N8Si3Ti3 (space group R3); PET-OMat-S (machine-learned potential); mean atomic volume: 11.3 Å3/atom
SnPbGe2Si16 (space group Pm); PET-OMat-S (machine-learned potential); mean atomic volume: 22.2 Å3/atom
Pt2CoNi2Al5 (space group C2/m), +0.8% uniaxial strain along [010]; DFT-PBEsol; mean atomic volume: 12.8 Å3/atom
O6SbSrTa (space group F-43m); SevenNet-0+D3(BJ) (machine-learned potential); mean atomic volume: 13.7 Å3/atom
rock-salt ZrC (space group Fm-3m); DFT-PBEsol; mean atomic volume: 12.7 Å3/atom [measured: volume 12.98 Å³/atom (298 K, diffraction)]
cubic perovskite CsF3Sn; DFT-PBEsol; mean atomic volume: 21.0 Å3/atom [measured: CsF3Sn (P21/c): volume 22.72 Å³/atom (296 K, diffraction)]
CNbTi (space group R3m); MACE-MPA-0 (machine-learned potential); mean atomic volume: 13.7 Å3/atom
BiFeO3 (space group Pm-3m); LAK (remark: doubtful); mean atomic volume: 12.3 Å3/atom [measured: BiFeO3 (R3c): volume 12.48 Å³/atom (diffraction)]
ordered Mg0.75Cd0.25O (space group Pm-3m), +1% (001) biaxial strain; DFT (r2SCAN); mean atomic volume: 10.7 Å3/atom
ordered W0.5Mo0.5Ru3 (space group P-6m2), uniaxially strained by +2% along [0001]; DFT-PBE; mean atomic volume: 14.4 Å3/atom
δ′-Al3Li; PET-MAD-S 1.6 (machine-learned potential); mean atomic volume: 16.0 Å3/atom
Ge3LaRh (space group I4mm), +3% (110) biaxial strain; optB88-vdW; mean atomic volume: 21.7 Å3/atom
ClGa2Sb (space group R-3m); DFT-PBEsol; mean atomic volume: 23.8 Å3/atom
CoLa2O6Ti (space group P4/mmm); DFT-PBEsol; mean atomic volume: 11.4 Å3/atom
wurtzite FLi; WC; mean atomic volume: 10.5 Å3/atom [measured: FLi (Fm-3m): volume 8.17 Å³/atom (diffraction)]
L12 Ni3Mn (space group Pm-3m), -1% biaxial strain in the (111) plane; DFT-PBEsol; mean atomic volume: 10.6 Å3/atom [measured: unstrained Ni3Mn (Pm-3m): volume 11.60 Å³/atom (diffraction)]